Calculated properties

According to DFT (r2SCAN), a neutral vanadium antisite on the I site (next to 1 Cd and 2 V) in a sheet of VCdI4 (36-atom host supercell) (remark: doubtful: the run may have ended in a false, metastable or unconverged electronic or spin state) has an ionization potential of 4.9 eV.
At the mTASK level, I_Cl in a sheet of ScOCl (1 out of 8) (remark: doubtful) shows an ionization potential of 7.6 eV.
At the DFT (LDA) level, the (100) surface of TlSe-type InGaTe2 [I4/mcm] (8.3 Å film) shows an ionization potential of 5.3 eV.
At the DFT-PBEsol level, a (001)-oriented surface of TiO2 [Pnma] (13.6-Å-thick slab) shows an ionization potential of 6.6 eV. Measurements on TiO2 (P42/mnm) find an ionisation energy of 7.36 eV (single crystal, (001) face, photoelectron spectroscopy).
At the DFT (LDA) level, a sheet of SnH2F2 [P21] (1 layer) shows an ionization potential of 6.4 eV.
At the hybrid DFT (HSE06) level, a (001)-oriented surface of Cs2MgCl4 [I4/mmm] (8.4-Å-thick slab) shows an ionization potential of 6.6 eV.
At the hybrid DFT (HSE06) level, a (110)-oriented surface of FeN4 [P-1] (5.3-Å-thick slab) shows an ionization potential of 5.7 eV.
According to rev-vdW-DF2, a 2D slab of stibnite Sb2S3 [Pnma] (number of layers: 1) has an ionization potential of 5.6 eV.